{"compound": "BeHg₄S₄Te", "space_group": "R3m", "method": "PET-OMAD-S (machine-learned potential)", "cell volume per atom [Å³ per atom]": 24.5}
{"compound": "Fr₂CuAgSO₃", "space_group": "Cm", "method": "PBEsol", "CBM effective mass [m_0]": 1.25}
{"compound": "Hf2CrAuC", "space_group": "P4/mmm", "system": "at 4 GPa", "method": "r2SCAN", "cell volume per atom [Å³ per atom]": 15.2}
{"compound": "GaWCN", "space_group": "P3m1", "method": "PET-OMat-S (machine-learned potential)", "remark": "without LO-TO splitting", "ω_max(Γ) [cm-1]": 686}
{"compound": "CaSc2ZrO6", "space_group": "R3", "method": "r2SCAN", "cell volume per atom [Å³ per atom]": 12.5}
{"compound": "CaSn₂Se₃", "space_group": "P3̄m1", "method": "HSE03", "calculated minimum direct energy gap [eV]": 0.517}
{"compound": "CuCo₂Al₃", "space_group": "P4/mmm", "method": "WC", "N(E) within ~0.2 eV of EF [states/eV per atom]": 0.416}
{"compound": "InGaS₂", "space_group": "P2₁/m", "system": "+2.4% biaxial strain in the (010) plane, other dimensions held", "method": "HSE06", "calculated minimum direct energy gap [eV]": 2.024, "energy relative to the unstrained structure [meV per atom]": 3.000, "half-trace of the in-plane stress tensor (compression negative) [GPa]": 0.621}
{"compound": "Ta₂CrFe", "space_group": "Fm3̄m", "system": "+1% biaxial strain in the (001) plane", "method": "PET-OMat-S (machine-learned potential)", "energy relative to the unstrained structure [meV per atom]": 3.801, "half-trace of the in-plane stress tensor (compression negative) [GPa]": 4.146}
{"compound": "thortveitite-type Sc₂Si₂O₇", "system": "+1.5% biaxial strain in the (100) plane", "method": "LDA", "cell volume per atom [Å³ per atom]": 11.4, "experimental value": "unstrained Sc2Si2O7 (C2/m): volume 11.47 Å³/atom (diffraction)"}
{"compound": "chalcopyrite AgGaS₂", "space_group": "I4̄2d", "method": "PET-OMAD-S+D3(BJ) (machine-learned potential)", "cell volume per atom [Å³ per atom]": 20.3, "experimental value": "volume 21.30 Å³/atom (diffraction)"}
{"compound": "Ga2AlBSb4", "space_group": "I-42m", "method": "r2SCAN", "formation enthalpy [eV/atom]": -0.04}
{"compound": "Ga₂Al₂N₃P", "space_group": "P3m1", "system": "+0.8% biaxial strain in the (0001) plane", "method": "r2SCAN", "unit-cell parameter a [angstrom]": 3.324, "cell length c [angstrom]": 10.80, "ρ [g cm⁻³]": 4.281, "mean nearest-neighbour (NN) spacing [angstrom]": 1.965, "shortest Ga–neighbor distance in the first coordination shell [angstrom]": 1.969, "longest center-to-vertex distance in the Ga coordination polyhedron [angstrom]": 2.201}
{"compound": "Zn2InGa3O8", "space_group": "R-3m", "method": "r2SCAN", "remark": "doubtful", "orientationally averaged effective hole mass (harmonic average) [m_0]": 1.978}
{"compound": "BaAuGe", "space_group": "P6̄m2", "method": "OFR2", "calculated band gap Eg [eV]": 0.00}
{"compound": "LaBiO2Se", "space_group": "P21/m", "system": "-3% uniaxial strain along [001]", "method": "PBEsol", "cell volume per atom [Å³ per atom]": 20.5}
{"compound": "NbW2Si6", "space_group": "C222", "method": "PBEsol", "N(E) within ~0.2 eV of EF [states/eV per atom]": 0.244, "GH [GPa]": 163.1, "E_Hill [GPa]": 391.6, "Poisson's ratio νH in the Hill approximation": 0.201, "aggregate compressional wave velocity VP [km s⁻¹]": 7.151, "vt (polycrystal) [km s⁻¹]": 4.375}
{"compound": "SnSi₄C₅", "space_group": "Imm2", "method": "LDA", "orientationally averaged effective hole mass (harmonic average) [m_0]": 0.588}
{"compound": "Ir₂Si", "space_group": "Fm3̄m", "method": "r2SCAN", "cell volume per atom [Å³ per atom]": 14.7}
{"compound": "Tl2CdZnF6", "space_group": "Fm-3m", "method": "HSE06", "ρ [g cm⁻³]": 7.335, "mean nearest-neighbour (NN) spacing [angstrom]": 2.270, "unit-cell parameter a [angstrom]": 8.593, "average Tl-site bond length (12 nearest neighbors) [angstrom]": 3.039}
{"compound": "BaMgGa₃", "space_group": "I4̄m2", "method": "mBEEF", "formation enthalpy [eV/atom]": -0.43}
{"compound": "ScTiNO₂", "space_group": "I2₁2₁2₁", "method": "HISS", "lowest Γ-point phonon frequency excluding acoustic modes (imaginary reported as negative) [cm-1]": -46.85}
{"compound": "L10 NiFe", "system": "+2.4% shear strain between [001] and [100]", "method": "PBEsol", "lowest Γ-point phonon frequency excluding acoustic modes (imaginary reported as negative) [cm-1]": 209.7}
{"compound": "Cu₃VS₂Te₂", "space_group": "Cmm2", "method": "PET-MAD-S 1.6 (machine-learned potential)", "formation enthalpy [eV/atom]": -0.52}